Calculated properties

Calculations on SrAl4O7 (C2/c) (-2.4% uniaxial strain along [100]) with rigid-ion Morse (force field) yield a V/N of 12 A^3/atom. In the lab, unstrained SrAl4O7 (C2/c) shows a volume of 13.03 Å³/atom (diffraction).
With MACE-MPA-0 (machine-learned potential), we obtain for Fe2Pt3Ni3 (P4mm) (-2% uniaxial strain along [001]) a V/N of 13 A^3/atom.
With r²SCAN, we obtain for spinel CuCrTiS4 (Imma) (-0.5% isotropic strain within the (100) plane) a V/N of 17 A^3/atom.
With SevenNet-0 (machine-learned potential), we obtain for Ta3AlC2 (P63/mmc) (-1.5% biaxial strain in the (10-10) plane) a V/N of 13 A^3/atom. Measurements on unstrained Ta3AlC2 (P63/mmc) find a volume of 13.32 Å³/atom (293 K, diffraction).
With PET-OMat-S (machine-learned potential), we obtain for La2ZnNbO6 (P4/mmm) a V/N of 13 A^3/atom.
With PET-OMAD-S+D3(BJ) (machine-learned potential), we obtain for Ta2O5 (I4/mmm) (at 2.5 GPa) a V/N of 18 A^3/atom. When Ta2O5 (Pmmm) at ambient pressure is measured, the volume is 12.73 Å³/atom (diffraction).
With CHGNet 0.3.0 (machine-learned potential), we obtain for ZrWMo4N6 (P3m1) (uniaxial [1-100] strain of -3%) a V/N of 11 A^3/atom.
Calculations on Mn4CoGe3 (P-31m) with GGA-PBE yield a V/N of 13 A^3/atom.